Computed values

Within PBEsol, a (110) film of TaPt (about 9 Å thick ({11-22} on the underlying hexagonal axes), with Pd for the outermost Pt) is found to have a ⟨d_NN⟩ of 2.671 Å, a thickness between the outermost atoms of 8.059 Å and a separation between a replacement atom and the closest atom in the rest of the thin film of 2.665 Å. Within HSE06, a Sr-on-Ba substitution in BaMg5Al2 [Immm, no. 71] (25% Sr) is found to have a D(E) averaged from about 0.4 eV below to about 0.4 eV above E_F of 0.348 states/eV per atom. Within HSE06, a Ni7Cu2(11-20) slab [P-31m, no. 162] (8.5 Å film) (remark: doubtful: the cells may be in different spin or electronic states, so their differences needn't come from the stated change) is found to have a net magnetic moment μ of 0.66 μ_B/atom. SrLa2Mg3Pd6Hg3 [F222, no. 22] was studied in PBEsol, where its E_form equals -0.59 eV/atom. Within r2SCAN, the neutral Ca vacancy (next to 10 Ag and 8 Zn) in Ca2Ag5Zn5 [Pmmm, no. 47] (24-atom cell) is found to have a D(E) averaged from about 0.4 eV below to about 0.4 eV above E_F of 0.393 states/eV per atom. a Ru2PtNiAl4(110) slab [P4mm, no. 99] (10.6 Å film) was studied in LDA, where its D(E) averaged from about 0.2 eV below to about 0.2 eV above E_F equals 0.524 states/eV per atom. Within HSE06+D3(BJ), Ir substituting for Hf in HfS3 [P21/m] (25% Ir) is found to have a theoretical energy of the lowest unoccupied state relative to the highest occupied state of 0.994 eV, a net spin magnetic moment per cell of 1 μ_B and a largest on-site spin moment of 0.408 μ_B. Within r2SCAN, a Sc3IrGa2Al3(10-10) slab [P-62m, no. 189] (11.5 Å film) is found to have a D(E) averaged from about 0.2 eV below to about 0.2 eV above E_F of 0.538 states/eV per atom. a K4NaAt5(11-20) slab [R-3m, no. 166] (10.0 Å film) was studied in HSE06, where its ⟨d_NN⟩ equals 3.451 Å, its slab thickness d between the centres of the outermost atoms equals 7.960 Å and its min. internuclear distance equals 3.162 Å. Within r2SCAN, a Hg-on-Ag substitution in Pd2AgCuIn [R3m, no. 160] (1 in 7) is found to have a unit-cell edge length a of 2.939 Å, a unit-cell parameter c of 32.59 Å, a doped-site bond distance d_avg, averaged over the 12 nearest neighbours of 2.884 Å and a ΔV/V (per-atom volumes) of 0.698 %. A slab model of the (111) surface of Y2Ni6B (about 9 Å thick (on the ordered crystal's own axes)) was studied in SCAN+rVV10, where its E_vac − E_F equals 3.84 eV. Within HSE06, Ba6PtS5 [C2/m] is found to have an electron band mass of 1.25 m0. Within HSE06, a Nb-on-Pb substitution in alpha-lead(IV) oxide [Pbcn, no. 60] (12.5% Nb) is found to have a theoretical widest gap in the density of states around E_F of 0.734 eV and a theoretical energy of the lowest unoccupied state relative to the highest occupied state of 0.000 eV. In experiments on undoped PbO2 (β, P42/mnm), the optical gap is 1.7 eV. Cs2K2CdP2 [R-3m, no. 166] was studied in SevenNet-0 (machine-learned potential), where its min. optical phonon freq. at Γ (imag. as negative) equals 34.45 1/cm. A Zn-on-In substitution in rock-salt indium(III) nitride (1 in 16) was studied in PET-OMat-S (machine-learned potential), where its substitutional energy equals 0.71 eV. Within r2SCAN, a Pb-on-Si substitution in Pd4SiP [Fddd, no. 70] (1 in 4) is found to have a D(E) averaged from about 0.4 eV below to about 0.4 eV above E_F of 0.484 states/eV per atom. Within rev-vdW-DF2, a 2D form of As4S3Te3 [Cm, no. 8] (1 layer) is found to have a directional harmonic mean hole mass ⟨1/m_h*⟩⁻¹ of 0.298 m0. Within HSE06, a trinickel boride(100) slab [Cmcm, no. 63] (4.1 Å film) is found to have a D(E) averaged from about 0.2 eV below to about 0.2 eV above E_F of 0.405 states/eV per atom. Within vdW-DF3-opt2, BaSbP2 [C2/m, no. 12] is found to have an E_form of -0.63 eV/atom. Ir2PdNi [R-3m, no. 166] was studied in PBEsol, where its D(E) averaged from about 0.2 eV below to about 0.2 eV above E_F equals 1.335 states/eV per atom and its mean Fermi velocity ⟨v_F⟩ equals 3.668 10⁵ m/s. The (10-10) surface of Rh5Co [P-3m1] (6.9 Å film) was studied in r2SCAN (remark: doubtful), where its ⟨d_NN⟩ equals 2.554 Å, its slab thickness d between the centres of the outermost atoms equals 6.001 Å and its min. internuclear distance equals 2.450 Å. A Sn-on-In substitution in InGa5S6 [P3m1, no. 156] (1 in 4) was studied in DSH (remark: doubtful), where its theoretical widest gap in the density of states around E_F equals 1.698 eV, its net spin magnetic moment per cell equals 0.500 μ_B and its largest on-site spin moment equals 0.028 μ_B. Within HISS, the (110) surface of ThIrBi [F-43m] (12.0 Å film) is found to have a theoretical energy band gap of 0.16 eV. Within HSE06+D3(BJ), Sn2S2SeTe [Pm, no. 6] is found to have a theoretical smallest direct gap of 0.599 eV. Within HSE06, a Br-on-O substitution (3-fold site) in LuSeO3F [P2_1/m, no. 11] (1 in 12) is found to have a theoretical widest gap in the density of states around E_F of 2.416 eV, a theoretical energy of the lowest unoccupied state relative to the highest occupied state of 2.416 eV and a net spin magnetic moment per cell of 1 μ_B. Within HSE06, MgHgZn2SeS3 [Cm, no. 8] is found to have a Debye temperature from elastic constants of 260.8 K. The (0001) surface of Au4Zn [R-3m] (11.4 Å film) was studied in vdW-DF2, where its D(E) averaged from about 0.2 eV below to about 0.2 eV above E_F equals 0.280 states/eV per atom. Within r2SCAN+rVV10, a neutral P vacancy (site 1 of 2) in BaMnP2O7 [P-1] (44-atom cell, from the pure elements) is found to have a formation energy of 9.33 eV. orthorhombic perovskite calcium ruthenium trioxide was studied in PBEsol (remark: doubtful), where its volume equals 11.1 Å^3/atom. Measurements on it find a volume of 11.29 Å³/atom (diffraction). BaYIn2 [P4/mmm, no. 123] was studied in HSE06, where its D(E) averaged from about 0.2 eV below to about 0.2 eV above E_F equals 0.546 states/eV per atom and its mean Fermi velocity ⟨v_F⟩ equals 5.724 10⁵ m/s. Within HSE06, a neutral O vacancy (site 2 of 8) in Mg4CdZn3O8 [P3m1] (48-atom cell) is found to have a theoretical widest gap in the density of states around E_F of 2.395 eV and a theoretical energy of the lowest unoccupied state relative to the highest occupied state of 2.395 eV. A neutral Rh vacancy (4-fold site) in Ti2FeRh5B2 [P4/mbm] (40-atom cell) was studied in r2SCAN, where its mean outward displacement of first-shell atoms from the defect site equals -0.090 Å and its maximum host-atom displacement equals 0.152 Å.